Calculated properties

At the transition-state theory on ωB97M-V//r²SCAN+rVV10 level, the reaction N-H* + AlCl3 → N-AlCl2* + HCl on amorphous Si3N4 with 4.3 NH2 and 4.3 NH per nm² (1.16 nm² cell, gas at 10 Pa) (remark: r2SCAN+rVV10 missed its lab check on sticking probabilities; its edge-sharing tetrahedra may be unusually reactive; one patch of a glass that a learned potential made; the adsorbed by-product has given its proton to another atom; the slab has a lower form) shows a log10 of the net rate per site in s⁻¹ at 150 °C, ignoring competing reactions of -1.4, a log10 of the net rate per site in s⁻¹ at 250 °C, ignoring competing reactions of 1.4, a log10 of the net rate per site in s⁻¹ at 350 °C, ignoring competing reactions of 3.2 and a log10 of the net rate per site in s⁻¹ at 450 °C, ignoring competing reactions of 4.0.
At the r²SCAN+rVV10 level, initially bare Si(100), with buckled dimers (p(2×2)), after adsorbing 8.5 Cl per nm² (1.18 nm² cell) (remark: a rebuilt layer, which a real surface needn't reach; from a provisional projection) shows a back-bond strength as mean ICOHP before modification, Si–Si bonds that stay intact at surface Si bonding to 1 added Cl of -5.62 eV and a final-state average ICOHP of the unbroken back bonds to Si of surface Si atoms having 1 added Cl neighbours of -5.16 eV.
At the DFT-LDA level, wurtzite ZnO with Li on 16.7% of the cation sites and Sc on 16.7% of the cation sites (stress-free, one quasi-random Zn32Li8Sc8O48 cell) (remark: not checked against measurements) shows a basal-plane static dielectric constant at fixed strain of 9.27 and a static dielectric tensor component ε_33 at fixed strain of 13.80.
At the r²SCAN+rVV10 level, the reaction O-TaCl4* + H2O → O-TaCl3(OH)* + HCl (co-reactant's ligand exchange; following O-H* + TaCl5 → O-TaCl4* + HCl; the grafted Ta is bonded to one O and one OH of the surface) on SiO2(101) surface (α-cristobalite) bearing 4.9 OH/nm² as single silanols (surface supercell of 1.63 nm²) shows a transition-state Bader charge of the reacting Ta atom of 2.79 e and a transition-state Bader charge of the reacting Cl atom of -0.47 e.
According to PBE0-D3(BJ)/SMD//B3LYP-D4, Si–N bond cleavage by F⁻ in the silicon nitride cluster model Si(NH2)2F-NHSiH3 in aqueous solution (1 M etchant, 3 more waters treated explicitly, associative channel) (remark: this method missed its lab check) has a relative Gibbs energy of the pre-reactive complex (25 °C, separated reactants as zero) of 20.8 kJ/mol, a relative Gibbs energy of TS1 (Si-O bond forming and H transfer, 25 °C, separated reactants taken as zero) of 73.7 kJ/mol, a free-energy difference at 25 °C (first intermediate, an adduct, minus separated reactants) of 49.0 kJ/mol, a Gibbs free energy change from the isolated reactants to the second transition state (involving 2 H transfers) at 25 °C of 53.2 kJ/mol, a Gibbs energy ΔG of the 2nd intermediate (addition complex) relative to the infinitely separated reactants at 25 °C of -2.3 kJ/mol and a ΔG(TS3, Si–F formation) vs. separated reactants at 25 °C of 71.6 kJ/mol.
At the HSE06 on r²SCAN geometries level, an O atom (bonded to 2 In and 2 Ga; 3.10 Å from the defect) at an O vacancy (charge 0; the missing O was bonded to 1 Ga and 3 Zn; nearest metals Zn at 1.7 Å, Zn at 1.8 Å, Ga at 1.8 Å, Zn at 2.6 Å and In at 3.4 Å) in am-InGaZnO4 (remark: such values missed their lab check; a learned potential made the glass) shows a C_Q(¹⁷O) of -3.47 MHz.
According to rev-vdW-DF2, atomic fluorine occupying a subsurface interstice of nickel/silicon-terminated NiSi(111) (axes b < a < c, the most weakly bound atom of an adsorbed layer of 5.2 F atoms/nm² (4 per cell), with the others left on the surface, most stable site up to 2.15 Å deep) (remark: this method missed its lab check on pure metals; metastable, as a structure with another adatom moved lies lower) has a relative energy (on-surface fluorine taken as zero) of 3.94 eV.
At the ωB97X-D3(BJ) level, gaseous IrH(OH)Cl(CO)2 shows a dipole moment μ of 3.38 D.
According to r²SCAN ΔSCF on r²SCAN+rVV10 geometries, an N atom (in C3H2CoNO4; bonded to H, O and Co, and to Ru of the surface) of reacted Co(CO)3(NO) (turned into C3HCoNO4 (with H from the slab, on H and Ru)) on H/Ru(0001) (1 ML, fcc hollow) (coverage = 0.99/nm2) (remark: not checked against measurements; other products may be lower) has a nitrogen 1s binding energy plus the work function of the adsorbate-free surface, relative to the 1s binding energy of nitrogen bonded to oxygen and cobalt in Co(CO)3(NO) vapor of -4.25 eV, an initial-state part of the N 1s shift (relative to N bonded to O and Co in gaseous Co(CO)3(NO), after adding the adsorbate-free surface's work function) of -1.78 eV and a final-state (screening) part of the N 1s shift (relative to N bonded to O and Co in gaseous Co(CO)3(NO), after adding the adsorbate-free surface's work function) of -2.47 eV.
According to r2SCAN meta-GGA, an ordered substitutional alloy with C occupying 1/8 of the N sites in AlN in P6_3mc, hexagonal (wurtzite structure, neutral Al8N7C cell of symmetry Cm, in shear on (10-10) along [-12-10], other stresses relaxed) (remark: the cell distorts with no load, and only one orientation of that was followed) has an ε_⊥ (normal to the slip plane) at shear strain γ = 1.4% of -0.1 %, an ε_⊥ (normal to the slip plane) at shear strain γ = 3.5% of -0.1 %, an ε_⊥ (normal to the slip plane) at shear strain γ = 7% of 0.0 %, an ε_⊥ (normal to the slip plane) at shear strain γ = 10.5% of 0.3 %, an ε_⊥ (normal to the slip plane) at shear strain γ = 14% of 0.8 % and an ε_⊥ (normal to the slip plane) at shear strain γ = 17.5% of 1.3 %.
At the DFT (PBEsol) level, tetragonal (P42/nmc) Hf0.5Zr0.5O2 doped with Si on 3.12% of the cation sites, plus uncompensated vacancies on 1.56% of the O sites (zero external stress, random alloy modelled by one Zr16Hf15SiO63 SQS) (remark: not checked against measurements) shows a smallest pseudocubic lattice constant of 5.048 angstrom, a middle pseudocubic lattice parameter of 5.051 angstrom and a longest edge of the pseudocubic cell of 5.152 angstrom.
According to ωB97M-V//ωB97X-D3(BJ), the gas-phase dissociative ionization e⁻ + Ta(NtBu)(NEt2)2 → Ta(NtBu)(NEt2) + NEt2⁺ (rearranged) + 2 e⁻ (remark: not checked against measurements) has a minimum energy thermochemically required for the reaction at 0 K of 9.06 eV.
According to r2SCAN meta-GGA, GaN (wurtzite), B content 4.17% of cation sites (zero stress, single Ga46B2N48 SQS, monodomain state) (remark: the same calculation in r2SCAN+rVV10 missed its lab check) has a piezoelectric charge constant d33 of 2.2 pm/V, a piezoelectric charge constant d31 of -1.2 pm/V, a piezoelectric charge constant d15 of -2.5 pm/V and an effective piezoelectric coefficient d33,f of a clamped film along c of 1.65 pm/V.
At the ωB97M-V//r²SCAN+rVV10 level, the reaction N-H* + HfCl4 → N-HfCl3* + HCl (first ligand exchange) on GaN(10-10) with NH2 on every surface Ga and H on every surface N, one per atom (surface supercell of 0.99 nm²) (remark: not checked against measurements) shows an E_ads before reaction (negative = bound) of -2.61 eV, a reaction energy with both reactants and products at infinite separation of -0.38 eV, an energy of reaction from isolated reactants to isolated products, at the best site identified of -0.80 eV, a ΔE_rxn from the separated reactants to the adsorbed products, prior to desorption of -2.00 eV and an E_des of the gaseous product of 1.62 eV.
According to rev-vdW-DF2, the reaction 9/2 [Cu(Me-amd)]2(g) + 13 Al(CH3)3(g) → Cu9Al4(s) + 9 Al(Me-amd)(CH3)2(g) + 21 CH3(g) (Me-amd: N,N'-dimethylacetamidinate) (remark: this method missed its lab check, putting depositions too far uphill) has a ΔE_el for the reaction of 16.92 eV, a ΔG_rxn (200 °C, each gas at 1 bar) of 6.78 eV, a ΔG_rxn (300 °C, each gas at 1 bar) of 5.00 eV and a ΔG_rxn (400 °C, each gas at 1 bar) of 3.23 eV.
At the HSE06 (partly with r²SCAN force constants) + T-matrix level, a Bi_Ga center in zinc-blende GaAs (neutral charge state) (remark: not checked against measurements; from a small supercell, whose images affect the defect strongly) shows a ν_res for phonon scattering of 1.2 THz.
According to rev-vdW-DF2, C54 TiSi2 has an average volume per atom of 14.1 Å³ per atom. In the lab, it shows a volume of 14.14 Å³/atom (diffraction).
According to r2SCAN meta-GGA, ZnO (P63mc) with Se on 6.25% of the O sites (2.6×10²¹ cm⁻³) (periodic array of neutral dopants, at the undoped r2SCAN lattice, no spin-orbit coupling) (remark: not checked against measurements; the valence band edge is ill-defined) has a theoretical mean energy of the lowest impurity band in the gap (above the valence band edge) of 0.09 eV, a theoretical bottom of the lowest impurity band in the gap (above the valence band edge) of -0.10 eV, a theoretical top of the lowest impurity band in the gap (above the valence band edge) of 0.66 eV, a filling of the lowest impurity band in the gap of 100 %, a share on Se of the lowest impurity band in the gap of 26 % and a share on Se's neighbors of the lowest impurity band in the gap of 22 %.
At the r²SCAN+rVV10//rev-vdW-DF2 level, SiH3F adsorbed on Ir(211) (remark: the same calculation in rev-vdW-DF2 missed its lab check on binding energies; some starts fell apart, so it may be short-lived) shows a Gibbs free energy change on adsorption (harmonic) at 200 °C and 10 Pa of 0.58 eV, a Gibbs free energy change on adsorption (harmonic) at 300 °C and 10 Pa of 0.79 eV and a Gibbs free energy change on adsorption (harmonic) at 400 °C and 10 Pa of 0.99 eV.
According to rev-vdW-DF2, the SiH2Cl adsorbate on a tetragonal MoSi2(112) slab with Si termination and a pre-existing O adlayer of 12.1 atoms nm⁻² (A = 1.24 nm²) (remark: the surface itself rearranges; the layer has a lower arrangement that the search missed; may include a further rebuilding of the surface) has a Bader net charge Q_ads of -0.08 e, an adsorption-induced work function change of -0.27 eV and a highest harmonic vibrational frequency of the adsorbate of 2176 cm⁻¹.
According to binary-encounter-Bethe (BEB) theory on Hartree-Fock orbitals with an ωB97M-V threshold, gaseous S3 (name: trisulfur) has a σ_max (total electron-impact ionization) of 10.4 Å².
According to RPBE//r²SCAN+rVV10, the etch reaction CuCl2(s) + en(g) → CuCl2(en)(g) (en = ethylenediamine) of bulk CuCl2 in C2/m (remark: only r2SCAN+rVV10 has a lab check's verdict) has a net reaction energy per atom removed of -0.55 eV.
According to r²SCAN+rVV10, layered hexagonal (held flat) Al0.67Sc0.33N with La on 8.33% of the cation sites (clamped to the wurtzite phase's (0001) plane at +3% biaxial strain, one quasi-random Al28Sc16La4N48 cell) (remark: not checked against measurements) has an a of 3.429 angstrom and a lattice parameter c of 4.538 angstrom.
At the r²SCAN-D4/SMD//B3LYP-D4 level, the aqueous cleavage of the Ga-O bond of Ga(OH)2(H2O)-OSn(OH)3 (a cluster model of an oxide of In, Ga, Zn or Sn, such as IGZO or ITO) by water (3 further explicit waters, in pure water, hydrolysis) (remark: this method missed its lab check; the change with temperature is unreliable; the metal has fewer neighbors than in many solids, so may react far more easily than its film; the metal may hold too few waters; ωB97M-V's barriers on metals are below measured ones; forms with a further bridge, which can be much lower, were left out) shows a log10(k_Eyring/s⁻¹) per bond at 80 °C in pure water of 8.9 and a log10(k_Eyring/s⁻¹) per bond at 160 °C in pure water of 9.7.